Task: estimate the PBEsol+D3(BJ) result for SbSe2 (space group C2/m) (ε_biax = +2% in the (001) plane).
Answer: volume 24.8 Å³ per atom

Q: What does SevenNet-0 (machine-learned potential) give for InScN2 (space group P-3m1) (P-3m1 chemical order, 25% hetero-pairs)?
A: The volume is 14.3 Å³ per atom.

Q: What does EAM (force field) give for Fe3Co3Ni (space group I4mm) (ε_biax = -1.2% in the (110) plane)?
A: The volume is 11.3 Å³ per atom.

Task: estimate the rev-vdW-DF2 result for SO2 (space group Aea2) (uniaxial strain ε = -2% along [010]).
Answer: volume 17.1 Å³ per atom
In the lab, unstrained SO2 (Aea2) shows a volume of 18.45 Å³/atom (143 K, diffraction).

Q: What does optB88-vdW give for VCuSn2 (space group P4/mmm) (remark: not the ground state; doubtful)?
A: The volume is 18.4 Å³ per atom.

Q: What does hybrid DFT (HSE06) give for Y3Sc2SiTe5 (space group C2/m) (-0.8% biaxial strain in the (010) plane)?
A: The volume is 29.0 Å³ per atom.

Q: What does r2SCAN+D3(BJ) give for γ-nitrogen (N) (remark: doubtful)?
A: The volume is 19.1 Å³ per atom.

Task: estimate the DFT (PBEsol) result for BaTiP2 (space group R-3m).
Answer: volume 21.7 Å³ per atom

Q: What does MACE-MPA-0 (machine-learned potential) give for CaB2S4 (space group Cccm)?
A: The volume is 18.1 Å³ per atom.

Q: What does DFT (r2SCAN) give for ScIr2Cd (space group Fm-3m)?
A: The volume is 16.6 Å³ per atom.

Task: estimate the DFT (PBEsol) result for CdHg3MgS5 (space group R3m) (at 1.5 GPa).
Answer: volume 24.2 Å³ per atom

Task: estimate the WC result for ScInPbBr6 (space group P312).
Answer: volume 33.7 Å³ per atom